Simulation summary

In2Ga2SeTe3 in Fmm2, no. 42 ((100) in-plane biaxial strain of +3%) was studied in hybrid DFT (HSE06), where its theoretical energy gap equals 1.1 eV.
Nb4C2PS in P-6m2, no. 187 was studied in DFT-PBE, where its theoretical energy gap equals 0.0 eV.
Measurements on unstrained KF (Fm-3m) find a band gap of 10.9 eV. KF in Fm-3m (-2% uniaxial strain along [001]) was studied in hybrid DFT (HSE06), where its theoretical energy gap equals 8.3 eV.
Within PBE0@PBE, HfGeO4 in P-42_1m, no. 113 ((001) in-plane biaxial strain of +1.2%) is found to have a theoretical energy gap of 5.0 eV.
Sn2Ge2SeTe3 in Pm, no. 6 ((001) in-plane biaxial strain of +0.5%) was studied in rev-vdW-DF2, where its theoretical energy gap equals 0.3 eV.
Within BLYP, ZrNb2N3 in Immm (+2.4% biaxial strain in the (100) plane) is found to have a theoretical energy gap of 0.0 eV.
Experiment gives LiFeP2O7 (P21) an optical gap of 2.58 eV (single crystal, absorption edge in optical transmission). Within DFT-PBE, LiFeP2O7 in P2_1, no. 4 (spin polarization neglected) (remark: doubtful) is found to have a theoretical energy gap of 0.0 eV.
A sheet of Bi2InSbTe6 (+1.5% biaxial strain in its plane) was studied in HSE03, where its theoretical energy gap equals 0.7 eV.
SnTiSi2O8 in Pmmm was studied in WC, where its theoretical energy gap equals 1.3 eV.
GeSiO4 in P6_3, no. 173 (under 12 GPa) was studied in DFT-PBE, where its theoretical energy gap equals 4.6 eV.
Within hybrid DFT (HSE06), Ge2Sc2Te5 in P-3m1, no. 164 (+2% biaxial strain in (0001), no Poisson relaxation) is found to have a theoretical energy gap of 1.1 eV.
Within DFT-PBEsol, ScFe3Pt3P4 in Amm2, no. 38 (FM spin arrangement) is found to have a theoretical energy gap of 0.0 eV.
YAlO3 in R32, no. 155 ((0001) in-plane biaxial strain of -1%) was studied in DFT-PBE, where its theoretical energy gap equals 4.4 eV.
Within DFT-PBEsol, TiSiC2 in R3m, no. 160 is found to have a theoretical energy gap of 1.2 eV.
SnGeSi6 in Cm (+1.6% biaxial strain in the (010) plane) was studied in PBE0@PBE, where its theoretical energy gap equals 1.4 eV.
When Zr3N4 (I-43d) is measured, the band gap is 1.6 eV (cubic (c-Zr3N4)). Within HSE06@PBE, c-Zr3N4 in I-43d is found to have a theoretical energy gap of 1.9 eV.
In the lab, unstrained InS (Pnnm) shows a band gap of 1.9 eV (single crystal, 300 K, optical measurements). Within PBE+D3(BJ), InS in P6_3/mmc, no. 194 (cell parameters taken from InSe) is found to have a theoretical energy gap of 0.5 eV.
BiSbTe3 in P3m1 (+1.5% uniaxial strain along [11-20]) was studied in HSE06@PBE, where its theoretical energy gap equals 0.5 eV.
CdZnTe2 in P-4m2 was studied in PBE0, where its theoretical energy gap equals 2.4 eV.
Li2GaAlO4 in C2/m, no. 12 ((001) in-plane biaxial strain of +2%) was studied in PBE0@PBE, where its theoretical energy gap equals 6.8 eV.
Within DFT-PBEsol, Ge3Si5C5Sn3 in R3m (+4.5% biaxial strain in the (0001) plane) is found to have a theoretical energy gap of 0.0 eV.
LaYAl2O6 in P4/mmm was studied in HSE06@PBE, where its theoretical energy gap equals 4.8 eV.
In experiments on GaP (F-43m), the band gap is 2.26 eV (zinc blende, indirect). Within GW (G0W0 from PBE), zinc-blende GaP in F-43m, no. 216 is found to have a theoretical energy gap of 2.1 eV.
Experimentally, AlP (F-43m) has a band gap of 2.45 eV (300 K). Within PBE0@PBE, wurtzite AlP in P6_3mc, no. 186 is found to have a theoretical energy gap of 3.3 eV.